Calculated properties

Q: What does DFT-HSE06 give for Bi1 Li1 Rb2 (space group Cmcm, No. 63)?
A: The cell volume per atom is 41.6 Å³/atom.

Task: estimate the DFT-PBEsol result for Mg1 Pb3 S5 Sn1 (space group R3m, No. 160).
Answer: cell volume per atom 23.7 Å³/atom

Task: estimate the DFT-HSE06 result for Al2 As1 In1 P2 (space group I-4m2, No. 119) ((110) biaxial strain, ε = -3%).
Answer: cell volume per atom 22.1 Å³/atom

Q: What does DFT-HSE06 give for Sr2Au (space group Fm-3m)?
A: The cell volume per atom is 38.5 Å³/atom.

Task: estimate the PET-OMat-S+D3(BJ) (machine-learned potential) result for As1 In2 Ni4 Sb1 Ti4 (space group I-4, No. 82).
Answer: cell volume per atom 16.3 Å³/atom

As measured, KIO3 (P1) has a volume of 17.78 Å³/atom (diffraction).
Task: estimate the DFT-r2SCAN result for rhombohedral potassium iodate.
Answer: cell volume per atom 17.9 Å³/atom

Task: estimate the CHGNet 0.3.0 (machine-learned potential) result for Ba2MgInZn2Ga4 (space group C222).
Answer: cell volume per atom 24.6 Å³/atom

Task: estimate the DFT-HSE06 result for InScAl3N5 (space group R3m) (+2.4% uniaxial strain along [0001]).
Answer: cell volume per atom 12.3 Å³/atom

Task: estimate the r2SCAN+D3(BJ) result for Hf3 Te2 (space group I4/mmm, No. 139) ((001) biaxial strain, ε = +0.75%).
Answer: cell volume per atom 25.0 Å³/atom

Task: estimate the DFT-HSE06 result for Si1 Y1 Zn1 (space group I4_1md, No. 109).
Answer: cell volume per atom 19.8 Å³/atom

Experimentally, unstrained TiPd3 (Pm-3m) has a volume of 13.94 Å³/atom (diffraction).
Task: estimate the OFR2 result for L12 TiPd3 ((111) biaxial strain, ε = +1.5%).
Answer: cell volume per atom 14.8 Å³/atom

Task: estimate the DFT-r2SCAN result for In1 Sc1 Zr1 (space group Cmcm, No. 63) (remark: doubtful: a missing or small moment may come from starting with too little spin, or none).
Answer: cell volume per atom 22.5 Å³/atom